Simulation summary

| crystal | symmetry | system | experiment | theory | remark | VBM depth below vacuum [eV] |
|---|---|---|---|---|---|---|
| Sn2Pt2Se5S3 | - | nanosheet | - | HSE06 hybrid DFT | doubtful | 6.04 |
| 3R-MoSe2 | R3m, #160 | nanosheet, 3 layers | - | rVV10 | doubtful | 5.10 |
| WSSe | P-3m1, #164 | nanosheet, 2 layers | - | DFT-LDA | - | 4.71 |
| Bi2Sb2SeTeS4 | - | sheet | - | DFT (PBE) | doubtful | 5.47 |
| (111) beta-PbF2 surface | - | 10.4 Å film | - | DFT-LDA | - | 7.13 |
| TiGe2O6 | C2 | (001) surface, 5.9 Å film | - | optB88-vdW | - | 8.06 |
| Si3C | R3m | (11-20) surface, 3.4 Å film | - | DFT-LDA | - | 5.05 |
| (100) ordered Sn0.5Ge0.5O2 surface | Cmmm, #65 | 12.9 Å film | - | HSE06@PBE | - | 9.33 |
| AlN | Fm-3m | (001) surface, 14.2 Å film | AlN (P63mc): ionisation energy = 9.5 eV (air-exposed epitaxial film, unchanged after sputter and anneal, synchrotron ARUPS) | HSE06@PBE | - | 5.57 |
| (001) HfNbO4 surface | P21/c, #14 | 10.6 Å film | - | DFT (PBE) | - | 3.62 |
| SnSSe | Cm, #8 | nanosheet, 2 layers | - | r²SCAN+D3(BJ) | doubtful | 6.45 |
| (001) tetragonal ZnF2 surface | - | 7.9 Å film | - | PW91 | - | 7.76 |
| mohite (Cu2SnS3) | - | (010)-oriented surface, 11.6 Å film | Cu2SnS3 (Cc): ionisation energy = 5.18 eV (powder, photoemission yield spectroscopy) | PW91 | - | 4.84 |
| (100) Ga2AlAs2Sb surface | Pmn21, #31 | 8.2 Å film | - | vdW-DF-C09 | - | 4.89 |
| InBP2 | - | (11-20)-oriented slab, about 7 Å thick (on the ordered crystal's own axes), with N for the outermost P | - | DFT (PBE) | - | 4.61 |
| (001) scheelite-type PbMoO4 surface | - | 9.2 Å film | - | DFT (PBE) | - | 7.15 |
| (010) In2GaAsSb2 surface | Imm2, #44 | 19.9 Å film | - | r2SCAN meta-GGA | - | 4.64 |
| SiH | P-3m1, #164 | nanosheet, 3 layers | - | DFT-LDA | - | 5.24 |
| NbVO5 | Cm | (010) surface, 9.3 Å film | - | DFT-LDA | - | 7.10 |
| (11-20) hexagonal ZnTe surface | P63mc, #186 | 4.4 Å film | ZnTe (F-43m): ionisation energy = 5.79 eV | HSE06 hybrid DFT | - | 6.17 |
| (100) orthorhombic ZnGeN2 surface | Pna21, #33 | 11.0 Å film | - | PBE+D3 | - | 5.25 |
| (11-20) ordered MgS0.75Te0.25 surface | P3m1, #156 | 10.4 Å film | - | rSCAN | - | 5.81 |
| 3R-WS2 | R3m | sheet, 1 layer | WS2 (R3m): ionisation energy = 5.74 eV (film, 1 layer) | DFT-LDA | - | 5.94 |
| (11-20) ferroelectric LiNbO3 surface | R3c, #161 | 10.3 Å film | - | DFT (PBE) | - | 7.11 |
| (11-20) CdHgSSe surface | R3m, #160 | 6.4 Å film | - | DFT (PBE) | - | 5.56 |
| (010) Pb3HgSeTe3 surface | Amm2, #38 | 12.1 Å film | - | DFT (PBEsol) | - | 4.77 |
| chalcopyrite AgAlSe2 | I-42d | (110) surface, 10.4 Å film | - | rSCAN | - | 6.08 |
| As2Se3 | - | nanosheet | - | HSEsol | - | 6.11 |
| ordered Sn0.5Ge0.5S2 | P2/m, #10 | nanosheet, 2 layers | - | PBE+D3(BJ) | - | 6.44 |
| (11-20) ordered HgS0.5Se0.5 surface | P3m1, #156 | 6.5 Å film | - | PBEsol+D3 | - | 5.69 |
| 1T-HfS2 | P-3m1 | sheet, 4 layers | - | r2SCAN meta-GGA | - | 6.60 |
| ordered In0.5Ga0.5Se | P-3m1, #164 | nanosheet, 4 layers | - | PBEsol+D3(BJ) | - | 5.50 |